According to LDA, ordered GaSe₀.₇₅S₀.₂₅ (P6₃mc, no. 186) (pressure: 6 GPa) has a computed electronic band gap of 0.7 eV. At the HSE06 level, Rb₂CaPbBr₆ (rubidium calcium lead bromide) (Fm3̄m, no. 225) (fixed Cs₂CaPbBr₆ cell) shows a computed minimum direct band gap of 4.641 eV and a hole effective mass (harmonic mean over directions) of 1.210 m₀. At the LDA level, CaCuAs (calcium copper arsenide) (P6̄m2, no. 187) shows a volume of 19 A^3/atom. At the PET-OMat-S (machine-learned potential) level, Mg3Cu4Ga (I4/mmm) shows a single-crystal elastic constant C44 of 60.85 GPa, a Poisson's ratio (Voigt–Reuss–Hill average) of 0.304, a longitudinal sound speed in the polycrystalline material of 4.739 km s⁻¹, a vt (polycrystal) of 2.515 km s⁻¹ and a Debye temperature derived from elastic moduli of 340.7 K. According to PBEsol, ordered In₂.₅Al₀.₅N₂Sb (P3m1, no. 156) has a mean density of states in a window of roughly ±0.4 eV centred on EF of 0.246 states/eV per atom. At the PBEsol level, Cs₂SnH₅F (I4mm, no. 107) shows a computed minimum direct band gap of 2.417 eV. At the PBEsol level, Sc2CrAg (P4/mmm) shows a density of 5.744 g/cm³, a nearest-neighbor distance averaged over all atoms of 2.824 Å, a unit cell dimension a of 3.200 Å, a unit-cell parameter c of 7.049 Å and a ⟨dNN⟩ (Cr site, 8-fold coordination) of 2.778 Å. According to r2SCAN, the Ru-Co compound Ru₉Co (P6̄m2, no. 187) has a computed electronic band gap of 0.0 eV. According to PBEsol, Ag₂CdSiS₃Te (Cm, no. 8) (+0.8% (001) biaxial strain) has a hole effective mass (harmonic mean over directions) of 0.698 m₀, a strain energy Es of 0.438 meV/atom and a half-trace of the in-plane stress tensor (compression negative) of 0.409 GPa. According to WC, TiWAlC (P-3m1) has a mean density of states in a window of roughly ±0.2 eV centred on EF of 0.340 states/eV per atom. At the PBEsol+SOC level, the Fe-Mn-Al compound FeMnAl₂ (P4/mmm, no. 123) shows a total magnetic moment per atom of 0.6 μB per atom. In the lab, FeMnAl2 (alloy, Pm-3m) shows a saturation moment per atom of 0.44 μB (2 K, SQUID). At the HSE06+D3(BJ) level, oxammite (C₂H₁₀N₂O₅) (pressure: 4 GPa) (remark: without LO-TO splitting) shows a highest Γ-point phonon frequency of 3392 cm-1.